Crystal & Symmetry & System & Method & Remark & Result & measured \\
\hline
FePtCu2 & I-4m2, No. 119 & neutral Pt on the Cu site (site 1 of 2), 32 atoms per supercell & r2SCAN meta-GGA & - & mean radial shift ⟨Δr⟩ of the defect's first neighbours (negative if inward) 0.035 Å; largest atomic shift in the host crystal 0.089 Å & - \\
CdZn2S3 & R3m, No. 160 & neutral native S interstitial, 24-atom supercell, referenced to the pure elements & MACE-MPA-0 (machine-learned potential) & doubtful & ΔEf 1.52 eV & - \\
scheelite-type YVO4 & - & H atom occupying an O lattice site, H doping level: 12.5% & GW (G0W0@r2SCAN) & - & calculated largest energy gap near the Fermi level 2.357 eV; calculated HOMO-LUMO gap 2.357 eV & undoped YVO4 (I41/amd): band gap 3.78 eV (optical absorption) \\
Rh2ZnGe & Fm-3m, No. 225 & (110) slab, 6.3-Å-thick slab & DFT (PBEsol) & - & calculated Eg 0.00 eV & - \\
HoOF & R-3m & (10-11) surface, 6.4 Å film & DFT (PBEsol) & - & electron affinity 5.34 eV & - \\
ZnGa4As4S & R3m, No. 160 & - & DFT (PBEsol) & - & hole conductivity effective mass (directional harmonic mean) 0.105 mₑ; isotropic shear modulus μ (Hill approximation) 41.41 GPa; Hill Young's modulus EH 103.8 GPa; C11 133.6 GPa; C12 42.25 GPa & - \\
YPdNiIn & - & (110)-cut slab, about 9 Å thick, with tin in place of the outermost indium & DFT (PBEsol) & - & vacuum work function 3.37 eV & - \\
ScTiO & P4/nmm, No. 129 & (110) slab, 4.4-Å-thick slab & DFT-LDA & - & DOS within ~0.2 eV of EF 0.704 states/eV per atom & - \\
ordered Ga0.75Al0.25Sb & I222, No. 23 & Mg atom occupying a Ga lattice site (site 2 of 2), substituted fraction x = 1/9 & r2SCAN meta-GGA & - & DOS within ~0.4 eV of EF 0.359 states/eV per atom & - \\
MgAgPdZn & Pmmm, No. 47 & - & HSEsol+SOC & doubtful: it relaxed to a cell whose proportions differ from the given one's by over 8% & volume per atom 15.4 A^3/atom & - \\
Sc2ZnVO6 & P1, No. 1 & - & GW (G0W0@r2SCAN) & doubtful & calculated largest energy gap near the Fermi level 2.211 eV & - \\
MgRuGa & Amm2, No. 38 & (100) slab, 6.3-Å-thick slab & HISS & - & calculated Eg 0.00 eV & - \\
ZrAgAl & P-62m, No. 189 & (10-10) slab, 5.9-Å-thick slab & DFT (PBEsol) & - & vacuum work function 3.88 eV & - \\
CaMgCu & P4/nmm, No. 129 & (100) slab, 8.5-Å-thick slab & r2SCAN meta-GGA & - & mean nearest-neighbor separation 2.784 Å; height difference between the highest and lowest nuclei in the film 6.627 Å; separation of the closest pair of atoms 2.594 Å & - \\
SrAuSi & P63/mmc, No. 194 & neutral Si on the Au site, 24 atoms per supercell & r2SCAN+SOC & doubtful & DOS within ~0.4 eV of EF 0.402 states/eV per atom & - \\
LaCo2Zn5 & Immm, No. 71 & (010) slab, 10.8-Å-thick slab & SevenNet-l3i5 (machine-learned potential) & - & E_surf 0.96 J/m2 & - \\
fluorite-type PtAl2 & Fm-3m, No. 225 & Co atom occupying a Pt lattice site, substituted fraction x = 1/8 & r2SCAN meta-GGA & - & cell parameter a 5.866 Å; ⟨dNN⟩ (dopant site, 8-fold coordination) 2.428 Å; per-atom volume change ΔV/V0 -1.757 % & - \\
BaSrIn & - & (110)-cut slab, about 14 Å thick, with sodium in place of the outermost barium & HISS & - & vacuum work function 2.74 eV & - \\
beta-Ga2Se3 & Cc, No. 9 & - & HSE06 hybrid DFT & - & cell parameter a 6.743 Å; b-axis length 11.88 Å; c-axis lattice parameter 6.704 Å & a = 6.66 Å (diffraction structure determination, on the paper's own axes) \\
CaWO4 & C2/c, No. 15 & Zr atom occupying a Ca lattice site, substituted fraction x = 1/4 & DFT (PBEsol) & doubtful: it relaxed to a cell whose proportions differ from the given one's by over 8% & ΔE_sub 1.98 eV & - \\
InNbO3 & R-3, No. 148 & 2D sheet, number of layers: 1 & HSE06 hybrid DFT & - & ionization potential 6.11 eV & - \\
CaFe2Al3 & Cmcm, No. 63 & neutral Fe vacancy defect, 24-atom supercell, referenced to the pure elements & HSE06 hybrid DFT & doubtful: it includes the strain energy of another functional's geometry & ΔEf 1.32 eV & - \\
Ca2ZnCu11Ge4 & I4/mmm, No. 139 & - & HSE06 hybrid DFT & - & calculated Eg 0.00 eV & - \\
CoAlCl6 & C2, No. 5 & - & rVV10 & - & formation enthalpy -1.29 eV/atom & - \\